C, sheet, +2% uniaxial strain in its plane, at right angles to a shortest lattice vector / DFT-PBEsol / calculated energy band gap: 0.00 eV
wurtzite boron arsenide / GFN1-xTB (tight binding) / calculated energy band gap: 2.00 eV; vs expt.: BAs (cubic (zinc blende), F-43m): band gap 1.82 eV (single crystal, 300 K, UV-visible absorption)
rock-salt potassium bromide [No. 225] / B3PW91 / calculated energy band gap: 6.19 eV; vs expt.: band gap 7.3 eV (300 K)
InCd3 [No. 71] / DFT-PBEsol / calculated energy band gap: 0.00 eV
Sn3GeSi2N8 [No. 6], -0.75% (100) biaxial strain / PBE0@PBE / calculated energy band gap: 3.27 eV
Co3IrGeSi3 [No. 146] / DFT-PBEsol / calculated energy band gap: 0.00 eV
In2GaAlP4 [P-42m] / SCAN / calculated energy band gap: 1.47 eV; vs expt.: Al0.25Ga0.25In0.5P (alloy, F-43m): band gap 2.25 eV (disordered alloy, at direct-indirect crossover composition)
Ga4TeSeS2 [No. 156] / PBE+D3(BJ) / calculated energy band gap: 0.31 eV